Simulation summary

Pb$_{3}$SSe$_{2}$ (P$\bar{3}$m1) was studied in DFT-LDA, where its bulk modulus K equals 60 GPa.
MgBeZn$_{2}$S$_{4}$ (P3m1) was studied in GGA-PBEsol, where its lowest zone-centre optic mode frequency (negative when imaginary) equals 56.27 1/cm, its mean electronic dielectric constant ε$_{∞}$ equals 5.372, its zero-frequency electronic refractive index (directional average) equals 2.318 and its optical birefringence (extraordinary minus ordinary) equals 0.022.
Within GGA-PBEsol, NaPS3 (Immm) is found to have a computed E$_{gap}$ of 1.36 eV.
wurtzite CdS (P63mc) (-2% uniaxial strain along [11-20]) was studied in r²SCAN (remark: without LO-TO splitting), where its maximum zone-center phonon frequency (no LO-TO splitting) equals 299 1/cm. Experimentally, CdS (F-43m) has a highest zone-centre phonon of 246 cm⁻¹ (film, 4.1 nm, 100 K, in situ resonant Raman).